Computed values

SrCu₂Sb₂ [P4/nmm], (001) in-plane biaxial strain of -0.5% by r²SCAN => volume 22.3 Å³ per atom
RbAlSiO4 [P63] by SevenNet-l3i5 (machine-learned potential) (remark: without LO-TO splitting) => highest zone-center phonon frequency 1059 cm⁻¹
NbN [Fm-3m], at 10 GPa by revPBE => volume 10.5 Å³ per atom [experimental value: NbN (Fm-3m) at ambient pressure: volume 10.52 Å³/atom (diffraction)]
In2AlAs3 [I-4m2], on the lattice of In2AlP3 by GGA-PBEsol => computed band gap 0.88 eV
Ba2CuTeO6 [I4/mmm], +3% biaxial strain in the (110) plane by GGA-PBEsol => volume 13.8 Å³ per atom [experimental value: unstrained Ba2CuTeO6 (I4/m): volume 13.50 Å³/atom (diffraction)]
Zr₄GeAs₇ [Pm] by PET-MAD-S 1.6 (machine-learned potential) => lowest optical phonon at the zone centre (negative if imaginary) 83.84 cm⁻¹
GeS₂ [I4̄2d] by PBE+D3(BJ) => computed band gap 2.55 eV [experimental value: GeS2 (phase not stated): band gap 3.4 eV]
Y3Ge6N11 [P4bm], +0.5% biaxial strain in the (001) plane by GGA-PBEsol => energy relative to the unstrained cell 0.317 meV/atom, mean in-plane stress, positive in tension 0.979 GPa
CuCdSi [Fmmm] by GGA-PBEsol => density of states within about 0.2 eV of the Fermi level 0.330 states/eV per atom
hcp Ag [P6₃/mmc], (0001) in-plane biaxial strain of -0.75% by AM05 => density of states within about 0.2 eV of the Fermi level 0.292 states/eV per atom, mean Fermi velocity 13.18 10⁵ m/s
TaW₄Ti₃ [Cmmm] by r²SCAN => density of states within about 0.2 eV of the Fermi level 1.078 states/eV per atom
CdCuO₂ [R3m] by SevenNet-l3i5 (machine-learned potential) => lowest optical phonon at the zone centre (negative if imaginary) 58.16 cm⁻¹
ScAl₃O₆ [R3̄], in the GaAl₃O₆ lattice by GGA-PBEsol => bulk modulus 236 GPa
Nb₈Al₂C₃N₃ [P3̄m1], uniaxially strained by +2.25% along [0001], zero transverse strain by GGA-PBE => computed band gap 0.00 eV
MgHgZn₂O₄ [P3m1], sheared by +2.25% between the [0001] and [11̄00] axes by r²SCAN0 => computed smallest direct gap 1.833 eV
In₄PAs₂Sb [Pmm2], (001) in-plane biaxial strain of -2.4% by PET-OMat-S (machine-learned potential) => energy relative to the unstrained cell 7.390 meV/atom, mean in-plane stress, positive in tension -1.643 GPa
Mn₆SnBi [P6̄m2], (112̄0) in-plane biaxial strain of -3% by GGA-PBE => lattice constant a 5.452 Å, lattice constant c 4.203 Å, density 9.810 g/cm³, mean distance to the nearest neighbour 2.503 Å, shortest distance from Sn to its first shell of neighbours 2.728 Å, longest distance from Sn to its first shell of neighbours 2.850 Å
Co3Ru2Si10 [I4/mmm] by r²SCAN => density 5.454 g/cm³, mean distance to the nearest neighbour 2.313 Å, lattice constant a 3.748 Å, lattice constant c 28.60 Å, mean distance from the Ru site to its 8 nearest neighbours 2.458 Å
KLiNb₂O₆ [R3] by SevenNet-0 (machine-learned potential) (remark: without LO-TO splitting) => highest zone-center phonon frequency 874 cm⁻¹
CuCo₄AlSe₈ [F4̄3m], uniaxially strained by -1.5% along [111], zero transverse strain by GGA-PBE => mean distance to the nearest neighbour 2.383 Å, shortest distance from Co to its first shell of neighbours 2.355 Å, longest distance from Co to its first shell of neighbours 2.429 Å
rutile GeO2 [P42/mnm], +2% biaxial strain in the (100) plane, other dimensions held by r²SCAN => mean electron effective mass 0.23 electron masses
ZnSnO₃ [C2/m] by HSE06@PBE => computed band gap 2.33 eV [experimental value: ZnSnO3 (R-3): optical gap 3.7 eV (at an unstated temperature, by optical absorption)]
Ni3Al2 [P4/mmm], +0.75% biaxial strain in the (001) plane by GGA-PBEsol => strain normal to the (001) plane -0.915 %
Ti3VSi8 [C222] by optB86b-vdW => formation energy -0.54 eV per atom
TlGaTe2 [I4/mcm] by GGA-PBEsol => formation energy -0.04 eV per atom
PbFe2O4 [Cc], +0.75% shear strain between [010] and [001] by LDA => largest spin moment on one atom 3.695 μB
K₄ZnAsP [R3m], uniaxially strained by +3% along [112̄0], zero transverse strain by r²SCAN => energy relative to the unstrained cell 2.783 meV/atom, uniaxial stress, positive in tension 0.886 GPa
WN [P6̄m2], in the TaN lattice by PET-MAD-S 1.6 (machine-learned potential) (remark: without LO-TO splitting) => highest zone-center phonon frequency 391 cm⁻¹
Ir3Si [Pm-3m] by SevenNet-l3i5 (machine-learned potential) => lowest optical phonon at the zone centre (negative if imaginary) -109.3 cm⁻¹
Pt [Fm-3m] by revPBE => volume 15.8 Å³ per atom [experimental value: volume 15.09 Å³/atom (diffraction)]
Sr₂BiTaO₆ [Pmm2] by LDA (remark: doubtful) => hole mass (harmonic mean over directions) 1.104 m_e
cubic CsSnI3 [Pm-3m] by B3PW91 => computed band gap 0.83 eV